compound & space group & experiment & theory & cell volume per atom [Å3/atom] \\
\hline
OsBaO$_{3}$ & Pm-3m & - & DFT-r2SCAN & 13.1 \\
FeMnAs & P-62m & volume 13.38 Å³/atom (diffraction) & DFT-r2SCAN & 14.2 \\
SiTeO$_{4}$ & Pnma & - & DFT-HSE06 & 15.4 \\
Pb$_{2}$GaPd$_{4}$Rh & I4/mcm & - & DFT-r2SCAN & 17.5 \\
Al$_{2}$Pd$_{2}$Ca & I4/mmm & - & DFT-PBEsol & 18.6 \\
NaCaPt2P2 & P-3m1 & - & DFT-r2SCAN & 20.0 \\
YPdIn2 & Cmcm & - & DFT-PBEsol & 21.4 \\
TlC$_{2}$O$_{2}$ & C2/m & - & r2SCAN+rVV10 & 14.9 \\
Pt$_{2}$KB$_{2}$ & I4/mmm & - & DFT-r2SCAN & 18.7 \\
InAg$_{2}$Pr & Fm-3m & volume 22.13 Å³/atom (diffraction) & DFT-r2SCAN & 22.6 \\
La2CdH2 & I4/mmm & - & rev-vdW-DF2 & 20.9 \\
Zr$_{2}$NiN$_{2}$ & I4/mmm & - & DFT-r2SCAN & 12.1 \\